Simulation summary

Q: What does DFT (LDA) give for ZrPtGe in F-43m (at 4 GPa)?
A: The V/N is 18 Å^3/atom.
Measurements on ZrPtGe (Pnma) at ambient pressure find a volume of 16.91 Å³/atom (295 K, diffraction).

Q: What does DFT-PBEsol give for wurtzite cadmium(II) selenide ((0001)-plane biaxial strain: +1.6%, cell clamped out of plane) (remark: without LO-TO splitting)?
A: The highest-frequency Γ mode without LO–TO splitting is 177 1/cm.

Task: estimate the PET-OMat-S (machine-learned potential) result for ordered W0.5Mo0.5O3 in P4/n (-0.75% [100] uniaxial strain).
Answer: V/N 14 Å^3/atom

Task: estimate the SevenNet-l3i5 (machine-learned potential) result for Hg2Cd4Se5Te in P3m1.
Answer: V/N 31 Å^3/atom

Task: estimate the DFT-PBEsol result for HfWCSi in R3m (-3% biaxial strain in the (0001) plane).
Answer: V/N 14 Å^3/atom

Task: estimate the DFT-PBEsol result for the magnesium copper oxide MgCuO2 in P-6m2 (remark: without LO-TO splitting).
Answer: highest-frequency Γ mode without LO–TO splitting 532 1/cm

Q: What does DFT-r2SCAN give for Mg4ZnCdO6 in Pm (-0.5% biaxial strain in the (001) plane)?
A: The V/N is 10 Å^3/atom.

Task: estimate the vdW-DF result for ordered Hf0.5Zr0.5O2 in Pc (ε_biax = -0.8% in the (001) plane).
Answer: V/N 12 Å^3/atom

Q: What does DFT-PBEsol give for orthorhombic perovskite FeTiO3 (ε_biax = -1% in the (100) plane) (remark: not the ground state)?
A: The maximum first-shell bond length around oxygen is 2.064 angstrom and the lattice strain Δd/d0 of the (100) planes is 0.971 %.

Task: estimate the PET-OMat-S+D3(BJ) (machine-learned potential) result for α-lead monoxide in P4/nmm (ε_biax = -1% in the (001) plane).
Answer: minimum optical phonon frequency ω_min at the Γ point (imaginary modes negative) 82.22 1/cm

Task: estimate the DFT-PBE result for tetragonal germanium oxide.
Answer: calculated band gap Eg 1.7 eV
When it is measured, the band gap is 4.68 eV (rutile).

Q: What does optB88-vdW give for Na2O (disodium oxide) in Fm-3m (+1.5% shear deformation between [001] and [110])?
A: The calculated Eg^dir is 2.018 eV.